First-principles data

Crystal  Space group  Functional  Energy of formation [eV/atom]  experiment
Na2CoTiO4  Imma  r²SCAN  -2.24  -
Fe5O8 (iron oxide)  P-1  r²SCAN+U  -1.56  -
C15 TiFe2  Fd-3m  r²SCAN  -0.22  TiFe2 (P63/mmc): formation enthalpy -81.6 kJ/mol (at 298 K, by solution calorimetry)
NiAu2GeO4  P2/m  r²SCAN+U  -1.08  -